{"formula": "CoPtF₆", "sg": "No. 148", "case": "(10-10)-oriented surface, 4.3 Å thin film", "xc": "r2SCAN+rVV10", "net spin moment [μB per atom]": 0.54}
{"formula": "Co₂Al₅", "sg": "No. 194", "xc": "BEEF-vdW", "remark": "doubtful: the average over energy may be far from the value at the Fermi level itself, and can even change the other way", "near-Fermi-level density of states (DOS, window half-width ≈ 0.4 eV) [states/eV per atom]": 0.299}
{"formula": "AgIn₂Sn₂", "sg": "No. 107", "case": "(110)-oriented surface, 11.5 Å thin film", "xc": "DFT (PBEsol)", "near-Fermi-level density of states (DOS, window half-width ≈ 0.2 eV) [states/eV per atom]": 0.449}
{"formula": "Hg5S2Se2Te", "sg": "I-4m2", "xc": "DFT (PBEsol)", "polycrystalline shear modulus in the Voigt-Reuss-Hill approximation [GPa]": 14.01, "Hill Young's modulus EH [GPa]": 38.60, "C11 [GPa]": 78.71, "C12 [GPa]": 33.61, "C13 [GPa]": 47.06, "C33 [GPa]": 60.24}
{"formula": "Sc₆SiSe₃S₂", "sg": "No. 12", "case": "(010)-oriented surface, 11.2 Å thin film", "xc": "HSEsol", "near-Fermi-level density of states (DOS, window half-width ≈ 0.2 eV) [states/eV per atom]": 0.459}
{"formula": "Cd₆ZnS₇", "sg": "No. 119", "case": "neutral vacancy on the sulfur sublattice (site 1 of 4), 28-atom host supercell, chemical potentials taken from the elemental phases", "xc": "r2SCAN meta-GGA", "formation enthalpy [eV]": 2.93}
{"formula": "CsVI3", "sg": "P63/mmc", "case": "(10-10) surface, 13.8 Å film", "xc": "PBEsol+U", "remark": "not the ground state", "highest spin moment of any atom [μ_B]": 2.718}
{"formula": "AgCu₂PS₄", "sg": "No. 31", "case": "molybdenum substituting for phosphorus, 1-in-4 replacement", "xc": "HISS", "calculated largest energy gap near the Fermi level [eV]": 1.226, "calculated E_LUMO − E_HOMO [eV]": 1.226, "net spin magnetic moment per cell [μ_B]": 1, "highest spin moment of any atom [μ_B]": 0.700}
{"formula": "Heusler TiPd₂In", "case": "platinum substituting for palladium, 1-in-16 replacement", "xc": "DFT (PBEsol)", "near-Fermi-level density of states (DOS, window half-width ≈ 0.4 eV) [states/eV per atom]": 0.756}
{"formula": "Hf₂ZrTaFe₈", "sg": "No. 156", "xc": "SevenNet-0 (machine-learned potential)", "B0 [GPa]": 147}
{"formula": "BaRh₃Ge₂", "sg": "No. 74", "case": "gallium substituting for germanium, 1-in-12 replacement", "xc": "MACE-MPA-0 (machine-learned potential)", "energy of substitution [eV]": 0.08}
{"formula": "ordered Ba₀.₅Sr₀.₅Bi₂O₄", "sg": "No. 8", "xc": "r2SCAN+rVV10", "remark": "doubtful: it includes the strain energy of another functional's geometry", "ΔE_mix vs. C2/m SrBi₂O₄ and C2/m BaBi₂O₄ [meV atom⁻¹]": 3.883}
{"formula": "YMn₄Si₂", "sg": "No. 65", "xc": "DFT (PBEsol)", "formation enthalpy [eV/atom]": -0.56}
{"formula": "dihafnium nitride", "sg": "No. 58", "case": "(010)-oriented surface, 10.9 Å thin film", "xc": "HSE06 hybrid DFT", "calculated Eg [eV]": 0.00}
{"formula": "YZnAsO", "sg": "No. 166", "xc": "r2SCAN+D3(BJ)-ATM", "remark": "doubtful", "electron band mass [m0]": 0.37}
{"formula": "delafossite ScCuO₂", "sg": "No. 166", "case": "gadolinium substituting for scandium, 1-in-7 replacement", "xc": "mTASK", "calculated largest energy gap near the Fermi level [eV]": 3.221, "calculated E_LUMO − E_HOMO [eV]": 3.221, "experiment": "undoped ScCuO2 (3-layer polytype, R-3m): optical gap 3.88 eV (powder, UV-vis absorption spectra)"}
{"formula": "MgRh₂PtB", "sg": "No. 123", "case": "neutral vacancy on the rhodium sublattice, calculated in a cell of 30 atoms", "xc": "DFT (PBEsol)", "near-Fermi-level density of states (DOS, window half-width ≈ 0.4 eV) [states/eV per atom]": 0.622}
{"formula": "Al7P2As5", "sg": "Imm2", "case": "neutral P-on-As antisite (site 1 of 3), 28-atom cell, from the pure elements", "xc": "HSE06 hybrid DFT", "formation enthalpy [eV]": -0.21}
{"formula": "anatase titanium dioxide", "sg": "No. 141", "case": "(101)-oriented surface, 3.5 Å thin film", "xc": "r2SCAN meta-GGA", "calculated direct gap Eg,dir [eV]": 3.805, "experiment": "bulk TiO2 (anatase, I41/amd): smallest direct gap 3.98 eV (experiment quoted from earlier work)"}
{"formula": "Ti₆MnP₂", "sg": "No. 189", "case": "(10-10)-oriented surface, 11.7 Å thin film", "xc": "DFT (PBEsol)", "net spin moment [μB per atom]": 0.11}
{"formula": "Fr2GeP2", "sg": "Ibam", "case": "Nb substituting for Ge, 10% Nb", "xc": "DFT (PBEsol)", "calculated E_LUMO − E_HOMO [eV]": 0.186}
{"formula": "RbCl2", "sg": "I4/mmm", "case": "neutral Rb vacancy, 30-atom cell, Rb-rich", "xc": "DFT (PBEsol)", "formation enthalpy [eV]": 4.98}
{"formula": "rock-salt magnesium selenide", "sg": "No. 225", "case": "calcium substituting for magnesium, 1-in-27 replacement", "xc": "DD-r2SCANH", "calculated largest energy gap near the Fermi level [eV]": 3.531, "calculated E_LUMO − E_HOMO [eV]": 3.531, "experiment": "undoped MgSe (zincblende, F-43m): band gap 4.0 eV"}
{"formula": "ordered Zn₀.₇₅Cd₀.₂₅S", "sg": "No. 6", "xc": "DFT (PBEsol)", "electron band mass [m0]": 0.16}
{"formula": "ordered MgGa₀.₅Al₁.₅O₄", "sg": "No. 160", "case": "nitrogen substituting for oxygen (next to 3 Al and 1 Mg), 1-in-32 replacement", "xc": "r2SCAN meta-GGA", "a-axis length [Å]": 5.740, "c [Å]": 14.14, "average of the 4 shortest interatomic distances from the doping site [Å]": 1.964, "relative change in volume per atom [%]": 0.491}
{"formula": "ScFeGe", "sg": "No. 139", "xc": "DFT (PBEsol)", "near-Fermi-level density of states (DOS, window half-width ≈ 0.4 eV) [states/eV per atom]": 0.609, "near-EF spin polarization [%]": -16.61, "highest spin moment of any atom [μ_B]": 0.366, "experiment": "ScFeGe (P-62m): ordered moment 0.53 μB (for Fe, at 4 K, by neutron diffraction, on a single crystal)"}
{"formula": "SrAu₂In", "sg": "No. 166", "case": "tin substituting for indium, 1-in-8 replacement", "xc": "r2SCAN meta-GGA", "a-axis length [Å]": 4.758, "c [Å]": 15.53, "average of the 6 shortest interatomic distances from the doping site [Å]": 2.849, "relative change in volume per atom [%]": -0.004}
{"formula": "ordered In₀.₃₇₅Ga₀.₂₅Al₀.₃₇₅P", "sg": "No. 6", "case": "neutral vacancy on the phosphorus sublattice (site 4 of 8), calculated in a cell of 32 atoms", "xc": "DD-PBE0", "remark": "doubtful", "calculated largest energy gap near the Fermi level [eV]": 0.690, "net spin magnetic moment per cell [μ_B]": 0.000, "highest spin moment of any atom [μ_B]": 0.000}
{"formula": "Ti₂Te₃", "sg": "No. 12", "xc": "LDA (VWN)", "near-Fermi-level density of states (DOS, window half-width ≈ 0.2 eV) [states/eV per atom]": 0.892}
{"formula": "TaFePd₁₄", "sg": "No. 123", "case": "indium substituting for palladium (site 4 of 5), 1-in-28 replacement", "xc": "MS-PBEl", "near-Fermi-level density of states (DOS, window half-width ≈ 0.4 eV) [states/eV per atom]": 0.876, "near-EF spin polarization [%]": -8.39, "net spin magnetic moment per cell [μ_B]": 8.419, "highest spin moment of any atom [μ_B]": 3.434}
{"formula": "ordered Ba₀.₂Ca₀.₈Te", "sg": "No. 12", "xc": "r2SCAN meta-GGA", "cell volume per atom [Å³/atom]": 34.8}
{"formula": "karrooite (magnesium dititanate)", "sg": "No. 63", "case": "indium substituting for titanium, 1-in-12 replacement", "xc": "optPBE-vdW", "remark": "doubtful: it includes the strain energy of another functional's geometry", "energy of substitution [eV]": 7.38}